Computed values

r2SCAN, quasi-harmonic to first order predicts that Al$_3$Ta$_3$C in Fd$\bar{3}$m, cubic has a mean linear thermal expansion at 300 K by r2SCAN of 7.1 10⁻⁶/K, a mean linear thermal expansion from 300 to 1000 K by r2SCAN of 8.0 10⁻⁶/K, a mean Grüneisen parameter at 300 K by r2SCAN of 1.76 and a thermal pressure coefficient at 300 K by r2SCAN of 4.26 MPa/K.

r2SCAN meta-GGA gives Y$_2$NaSeS$_2$ in P6$_3$/mmc, hexagonal a bulk modulus of 55 GPa.

HSE06 hybrid DFT predicts that ZnSi$_2$O$_5$ in Cccm, orthorhombic has a calculated band gap of 6.16 eV.

DD-RSH-CAM with spin-orbit coupling predicts that Ca2PbS3 in Cmcm has a calculated band gap of 1.55 eV.

r2SCAN meta-GGA predicts that Sn$_6$CaSr$_2$N$_6$ in R$\bar{3}$, rhombohedral has a volume of 19.3 Å³ per atom.

r2SCAN meta-GGA predicts that Nb$_2$OF$_4$ in Im$\bar{3}$m, cubic has a calculated band gap of 0.00 eV.

r2SCAN meta-GGA gives CuAu-I-type PtMn a volume of 14.7 Å³ per atom. Experimentally, it has a volume of 13.79 Å³/atom (diffraction).

the bands' velocities (r2SCAN, with PBEsol's spin-orbit correction) predicts that Sc₃HgO in #221 (spin-orbit: if heavy) has a plasma energy in r2SCAN of 2.94 eV.

r2SCAN+rVV10 gives the (121) surface of MgHgSn2As4 in I-4 a surface energy of 0.67 J/m².

r2SCANh predicts that TaTiYO$_6$ in P312, trigonal has a calculated band gap of 4.79 eV.

r2SCAN meta-GGA gives AgPdMg$_2$ in Fm$\bar{3}$m, cubic an energy of formation of -0.46 eV per atom.

r2SCAN meta-GGA predicts that GaInAu in R$\bar{3}$m, rhombohedral has a calculated band gap of 0.00 eV.

r2SCAN meta-GGA predicts that ThNd$_7$B$_{48}$ in Pm$\bar{3}$m, cubic has a bulk modulus of 184 GPa.

r2SCAN meta-GGA predicts that AgPbZrVO6 in R3m has a volume of 12.8 Å³ per atom.

r2SCAN+rVV10 predicts that TlPO$_3$ in Pnma, orthorhombic has an energy of formation of -2.00 eV per atom.

phonons at Γ and the response to a field (r2SCAN) predicts that Sc$_2$S$_3$ in Fddd, orthorhombic has a static permittivity, as AMSET was given it of 19.5 and a polar phonon's effective energy of 46 meV.